Calculated properties

ordered In0.625Al0.375P0.875As0.125 (Cm), -1.5% biaxial strain in the (001) plane by PBEsol → cell volume per atom 23 A^3/atom
ZrSiO4 (Pmmm) by PBE → cell volume per atom 11 A^3/atom; vs measured: ZrSiO4 (I41/amd): volume = 10.99 Å³/atom (diffraction)
BiTiO3 (Pm-3m) by LAK → cell volume per atom 13 A^3/atom
Ag2SnWO6 (R-3) by r2SCAN → cell volume per atom 12 A^3/atom
FeB-type HfSi by PET-MAD-S 1.6 (machine-learned potential) → cell volume per atom 17 A^3/atom; vs measured: volume = 16.97 Å³/atom (diffraction)
β-Si3N4, -2.25% biaxial strain in the (10-10) plane by PET-OMAD-S (machine-learned potential) → cell volume per atom 10 A^3/atom; vs measured: unstrained Si3N4 (P63/m): volume = 10.39 Å³/atom (200 K, diffraction)
Sn2PbSeTe2 (P-3m1) by PBE → cell volume per atom 32 A^3/atom
CdCl2 (R-3m), -0.75% biaxial strain in the (0001) plane by r2SCAN+D3(BJ) → cell volume per atom 24 A^3/atom; vs measured: unstrained CdCl2 (R-3m): volume = 24.94 Å³/atom (diffraction)
tetrataenite (FeNi), at 6 GPa by PBE → cell volume per atom 11 A^3/atom; vs measured: FeNi (P4/mmm) at ambient pressure: volume = 11.49 Å³/atom (diffraction)
ordered W0.5Mo0.5S1.5Se0.5 (P3m1), +2% biaxial strain in the (0001) plane by PBE+D3(BJ) → cell volume per atom 18 A^3/atom
PdIr3GeSi3 (Pm) by r2SCAN → cell volume per atom 15 A^3/atom
Li2Mg (Fd-3m) by PBEsol → cell volume per atom 20 A^3/atom
ordered KAgSe0.5Te0.5 (P4mm), -1% biaxial strain in the (001) plane by PBEsol → cell volume per atom 27 A^3/atom
ordered Ge0.5Sn2.5N4 (F-43m), +1.5% uniaxial strain along [001] by SCAN → cell volume per atom 13 A^3/atom
SnO2 (P6222) by PBE → cell volume per atom 23 A^3/atom; vs measured: SnO2 (P42/mnm): volume = 11.92 Å³/atom (diffraction)
RbGeBr2I (P4/mmm), at 2 GPa by r2SCAN → cell volume per atom 33 A^3/atom